First-principles data

Q: What does r2SCANh give for AlNbO4 (aluminum niobate) [I41md]?
A: The volume is 10.2 Å³/atom.

Task: estimate the DFT-r2SCAN result for Zn3BeS4 [R3m].
Answer: volume 18.3 Å³/atom

Q: What does r2SCAN+rVV10 give for PtSn3Se4S4 [R-3m]?
A: The volume is 23.8 Å³/atom.

Task: estimate the DFT-r2SCAN result for Nb4MoGaAl2 [I4/mcm].
Answer: volume 16.7 Å³/atom

Task: estimate the DFT-r2SCAN result for Rb4KTlCd2Ga2Se8 [P21].
Answer: volume 32.1 Å³/atom

Q: What does r2SCAN+rVV10 give for Sn6Bi3Sb [R3m]?
A: The volume is 30.0 Å³/atom.

Task: estimate the DFT-HSE06 result for MgAlAsSe [Pmn21].
Answer: volume 24.5 Å³/atom

Task: estimate the r2SCAN+D4 result for CuTe (copper monotelluride) [P-3m1].
Answer: volume 23.6 Å³/atom
As measured, CuTe (Pmmn) has a volume of 21.37 Å³/atom (diffraction).

Task: estimate the DFT-r2SCAN result for CuAuO3 [Cc].
Answer: volume 11.5 Å³/atom

Task: estimate the DFT-r2SCAN result for ErPdHg [P-62m].
Answer: volume 20.8 Å³/atom

Task: estimate the optB86b-vdW result for Tl2S3 (thallium(III) sulfide) [P63mc].
Answer: volume 23.5 Å³/atom

Task: estimate the DFT-HSE06 result for HgAsP [P41212].
Answer: volume 25.3 Å³/atom

Task: estimate the DFT-r2SCAN result for Na7Ca2Pd [Cmcm].
Answer: volume 35.2 Å³/atom

Q: What does DFT-r2SCAN give for DyZrHg2 [Fm-3m]?
A: The volume is 23.3 Å³/atom.

Task: estimate the DFT-HSE06 result for HgGaAlSiAs4 [P-421m].
Answer: volume 23.4 Å³/atom

Task: estimate the DFT-r2SCAN result for CsKSb [R-3m].
Answer: volume 46.4 Å³/atom

Task: estimate the r2SCAN0 result for CaCd2(O2)3 [Pbca].
Answer: volume 12.5 Å³/atom

Q: What does r2SCANh give for In2Ti2O7 [Fd-3m]?
A: The volume is 11.1 Å³/atom.

Q: What does DFT-r2SCAN give for NaPb4LaSe6 [I41/amd]?
A: The volume is 29.2 Å³/atom.

Task: estimate the r2SCAN+rVV10 result for RuN3F2 [P-1].
Answer: volume 14.8 Å³/atom

Task: estimate the DFT-r2SCAN result for SmPd4Ag5 [P4/mmm].
Answer: volume 17.2 Å³/atom

Q: What does DFT-r2SCAN give for Zr3Ni2AlN [Fd-3m]?
A: The volume is 14.9 Å³/atom.

Task: estimate the DFT-HSE06 result for Cu4Ga4Si7P12Se4 [P1].
Answer: volume 19.4 Å³/atom

Task: estimate the r2SCAN+rVV10 result for Ca2AlGeO6 [P21/c].
Answer: volume 10.3 Å³/atom

Q: What does DFT-r2SCAN give for InPb2Bi [I4/mmm]?
A: The volume is 30.6 Å³/atom.

Task: estimate the r2SCAN+rVV10 result for Sr2BiI [Fd-3m].
Answer: volume 40.4 Å³/atom

Task: estimate the r2SCAN+U result for TiV2O6 [Amm2].
Answer: volume 10.1 Å³/atom

Task: estimate the r2SCAN+U result for Ba3Fe3TaSi2O14 [P321].
Answer: volume 14.6 Å³/atom

Task: estimate the DFT-r2SCAN result for LiSc3Se4 [R-3m].
Answer: volume 20.5 Å³/atom

Q: What does DFT-r2SCAN give for ZnP2N4 [I-4]?
A: The volume is 10.5 Å³/atom.

Task: estimate the DFT-r2SCAN result for MgTi2N3 [P-3m1].
Answer: volume 9.7 Å³/atom

Q: What does DFT-r2SCAN give for Hf2TiO6 [P21/c]?
A: The volume is 11.0 Å³/atom.